Calculated properties

Crystal  Symmetry  System  Method  Remark  Result  experiment
rocksalt cobalt monoxide  -  under biaxial strain of +1.6% in the (110) plane  SOGGA  not the ground state  D(E) averaged from about 0.2 eV below to about 0.2 eV above EF 1.838 states/eV per atom; average Fermi velocity 1.495 10⁵ m/s; spin polarization near the Fermi level -68.38 %; largest local magnetic moment (spin contribution) 2.373 μB; E_strain -2.019 meV per atom; mean biaxial stress (tension positive) -1.209 GPa  unstrained CoO (NaCl type, Fm-3m): ordered moment 3.8 μB (for Co, extrapolated to 0 K)
Pt7Ni  Fm-3m  -3% uniaxial strain along [111], other dimensions held  optB86b-vdW  -  D(E) averaged from about 0.2 eV below to about 0.2 eV above EF 1.605 states/eV per atom; spin polarization near the Fermi level -23.57 %; largest local magnetic moment (spin contribution) 0.815 μB  -
tetragonal AlSc4AgSe8  P-42m  -  r²SCAN  -  C13 19.10 GPa; C33 25.94 GPa; C44 9.79 GPa; isotropic Poisson ratio (VRH) 0.339; polycrystalline longitudinal sound velocity 2.970 km/s; polycrystalline shear wave velocity 1.465 km/s  -
ScZrP2  P4/mmm  -  r²SCAN  -  unit-cell edge length a 3.752 Å; cell length c 5.284 Å; density ρ 4.422 g/cm^3; mean nearest-neighbor separation 2.642 Å  -
delta′-dititanium nitride  -  uniaxial strain ∥ [001]: +2.4%  PET-MAD-S 1.6 (machine-learned potential)  -  average volume per atom 12.7 Å3/atom  unstrained Ti2N (I41/amd): volume 12.58 Å³/atom (diffraction)
Ca3HgO  Pm-3m  on the lattice of Ca3ZnO  HSE  -  D(E) averaged from about 0.2 eV below to about 0.2 eV above EF 0.423 states/eV per atom; C44 49.93 GPa  -
orthorhombic CdLi2SiS2Se2  Fmm2  -  LDA  -  computed band gap 1.75 eV  -
hexagonal Os6BSi2  P-62m  -  HSE  -  formation energy per atom 0.03 eV per atom  -
rhombohedral InSc2O  R-3m  -  r²SCAN  -  unit-cell edge length a 3.284 Å; cell length c 21.66 Å; density ρ 5.437 g/cm^3; mean nearest-neighbor separation 2.448 Å; d_min(Sc–first shell) 2.241 Å; maximum distance from Sc to its first-shell neighbors 2.241 Å  -
cubic AgTi  Pm-3m  -  r²SCAN  -  magnetization M 0.59 μ_B/atom  -
monoclinic SrGe5Te6  C2/m  -  HSE  -  density ρ 5.848 g/cm^3; mean nearest-neighbor separation 2.895 Å; unit-cell edge length a 7.582 Å; cell parameter along the b axis 12.88 Å; cell length c 7.465 Å; lattice angle β of the conventional cell 108.7 deg  -
trigonal Al2Co7  P-3m1  spin-paired calculation  vdW-DF-C09  -  D(E) averaged from about 0.4 eV below to about 0.4 eV above EF 2.247 states/eV per atom  -
monoclinic AuSi4Sb2  C2/m  under biaxial strain of -2% in the (001) plane  r²SCAN  -  maximum distance from Sb to its first-shell neighbors 2.916 Å; out-of-plane strain ε⊥ for the (001) orientation 1.360 %  -
orthorhombic IrMnSrAs2  F222  -  optPBE-vdW  -  average volume per atom 20.4 Å3/atom  -
monoclinic PbGeBr4  P2/m  -  LDA  -  VRH shear modulus G 10.75 GPa; polycrystalline Young's modulus (Hill) 27.74 GPa; isotropic Poisson ratio (VRH) 0.291  -
tetragonal InPtZrLi  P4/nmm  -  r²SCAN  -  average volume per atom 18.5 Å3/atom  -
tetragonal Ni2AgSbTe4  I-42m  -  GGA-PBEsol  -  lowest ω_opt(Γ) (< 0 if imaginary) 42.45 cm-1  -
orthorhombic aluminium titanate (Al2TiO5)  Pnnm  at 5 GPa  r²SCAN  -  CBM effective mass 2.16 m_0  -
tetragonal HgPb3Te4  P4/mmm  at 4 GPa  r²SCAN  -  volume change -7.603 %  -
monoclinic NiPt2Ti3  P2_1/m  -  r²SCAN  doubtful: it relaxed to a cell whose proportions differ from the given one's by over 8%  average volume per atom 15.2 Å3/atom  -
tetragonal Ni3Pt5  I-4m2  -  EAM (force field)  -  average volume per atom 13.3 Å3/atom  -
rhombohedral Fe4C3O  R-3m  -  MACE-MPA-0 (machine-learned potential)  -  lowest ω_opt(Γ) (< 0 if imaginary) -148.0 cm-1  -
monoclinic CdMgSe2  C2/m  -  r²SCAN  -  average nearest-neighbor distance at the 6-coordinate Cd site 2.824 Å  -
Ba2Ca2ZnCd  Amm2  -  r²SCAN  -  formation energy per atom -0.17 eV per atom  -
SrZnTi2N4  P4mm  -  r²SCAN  -  average volume per atom 13.5 Å3/atom  -
monoclinic PtPd8Fe2  C2/m  -  EAM (force field)  without LO-TO splitting  highest phonon wavenumber at q = 0 (without LO–TO splitting) 219 cm-1  -
ScSeF  C2/m  -  rev-vdW-DF2  -  average volume per atom 17.9 Å3/atom  -
monoclinic AlMg  C2/m  -  vdW-DF-cx  doubtful  average Fermi velocity 10.38 10⁵ m/s  -
cubic lead(II) selenide (PbSe)  I-43m  -  GGA-PBEsol  doubtful: two programs disagree under PBEsol  reflectivity at 589 nm 29.38 %; optical constant n at 589 nm 3.310; imaginary refractive index (589 nm) 0.415  PbSe (Fm-3m): refractive index 4.49 (at 25000 nm)
triclinic SbAs7O12  P1  -  rev-vdW-DF2  -  formation energy per atom -1.29 eV per atom  -
Zr2Co3Ni  R-3m  -  GGA-PBEsol  -  formation energy per atom -0.38 eV per atom  -
RuFe2ZnC  P4/mmm  at 5 GPa  TM  -  D(E) averaged from about 0.2 eV below to about 0.2 eV above EF 0.596 states/eV per atom; spin polarization near the Fermi level -58.06 %; largest local magnetic moment (spin contribution) 1.934 μB  -